Calculated properties

When KCaSb in #129 is calculated with rVV10, the theoretical direct band gap is 1.632 eV. We ran DD-RSH-CAM on ordered SnPbSTe0.5Se0.5 in #6 (+2.4% uniaxial deformation along [100]) and found that its theoretical direct band gap is 1.314 eV. We ran LC-ωPBE on Y2GeO5 in #36 (using the Bi2GeO5 cell parameters) and found that its theoretical direct band gap is 9.785 eV. When InGa5P4As2 in P3m1 is calculated with evGW0@r2SCAN, the theoretical direct band gap is 1.409 eV. We ran HSE on Rb4HCl2Br in #10 (+1% uniaxial deformation along [100]) and found that its theoretical direct band gap is 4.670 eV, its E_strained − E_unstrained is 0.181 meV/atom and its stress along the uniaxial loading direction (positive for tension) is 0.159 GPa. We ran DD-r2SCANH+SOC on ordered K0.5Rb0.5HF2 in #97 and found that its theoretical direct band gap is 13.02 eV. We ran HSE on B4 MgS (wurtzite starting geometry) and found that its theoretical direct band gap is 4.563 eV. We ran r²SCAN on CsLiH2 in R3m and found that its theoretical direct band gap is 3.087 eV. When IrPS in #198 (+3.6% uniaxial deformation along [001]) is calculated with evGW0@r2SCAN, the theoretical direct band gap is 2.904 eV. When Sn2O3 in #14 (-2.25% (001) biaxial strain) is calculated with HSE, the theoretical direct band gap is 2.320 eV. We ran HSEsol on Mg3ZnO4 in Pm-3m and found that its theoretical direct band gap is 5.195 eV. When LiGeNO in #59 is calculated with QSGW, the theoretical direct band gap is 4.433 eV. When ordered Cd0.75Hg0.25S0.75Se0.25 in #160 is calculated with DD-RSH-CAM, the theoretical direct band gap is 1.804 eV. We ran GGA-PBEsol on RbMgSbCl6 in #149 and found that its theoretical direct band gap is 3.494 eV. We ran HSE on BaMn2Bi2 in #139 (pressure: 2 GPa) and found that its theoretical direct band gap is 0.770 eV and its largest local magnetic moment (spin contribution) is 4.557 μ_B. Experimentally, BaMn2Bi2 (I4/mmm) has an ordered moment of 3.83 μB (for Mn, at 4 K, by neutron diffraction, on a single crystal). When SrMg2P2 in #164 is calculated with B3LYP, the theoretical direct band gap is 3.410 eV.